Computed values

Ti3Ni3As in Pmm2, no spin
functional: r²SCAN
volumetric mass density: 7.04 g/cc
cohesive energy per atom: 5.05 eV/atom
total DOS at the Fermi energy: 0.372 per eV per atom

Ga2SbAs in Pna21
functional: r2SCAN+rVV10
volume: 25.3 Å³/atom

ZnGeO2 in Pna2_1
functional: r²SCAN
volumetric mass density: 4.59 g/cc
energy above the lowest-energy combination of other phases: 57 meV per atom
cohesive energy per atom: 4.24 eV/atom

zirconium germanide (Zr2Ge) in P6_222
functional: r²SCAN
volumetric mass density: 7.02 g/cc
energy above the lowest-energy combination of other phases: 18 meV per atom
cohesive energy per atom: 5.88 eV/atom
total DOS at the Fermi energy: 0.47 per eV per atom

HfAlBO5 in P-1
functional: r²SCAN
calculated energy band gap: 5.49 eV

BaCoInO4 in I4/mcm
functional: r2SCAN+U
remark: the magnetic order is undecided
magnetic moment per atom: 0.00 μB/atom

scandium iron germanide (ScFeGe) in Pnnm
functional: r²SCAN
largest site-resolved magnetic moment: 2.57 μ_B
magnetization: 0.00 T
absolute spin polarisation at the Fermi level: 0.00 %
energy change from FM to the most stable non-FM ordering: -87 meV per magnetic atom
experiment: ScFeGe (hexagonal Fe2P-type, P-62m): ordered moment 0.53 μB (single crystal, for Fe, 4 K, single-crystal neutron diffraction)

titanium chromium arsenide (TiCrAs) in P-62m
functional: r²SCAN
volumetric mass density: 6.48 g/cc
energy above the lowest-energy combination of other phases: 82 meV per atom
cohesive energy per atom: 4.31 eV/atom
total DOS at the Fermi energy: 0.68 per eV per atom